CsMg2P3O10 (Pbcn): theory against experiment

Volume
- calculated, r2SCAN: 14.82 Å³/atom
- experiment: 14.72 Å³/atom (293 K, diffraction)